DFT results

Compound  Symmetry  System  Functional  Heat of formation [eV/atom]  lab value
TaS2  No. 194  no spin  DFT-r2SCAN  -1.19  TaS2 (P63/mmc): formation enthalpy -354 kJ/mol (powder, Kubaschewski's thermochemical tables)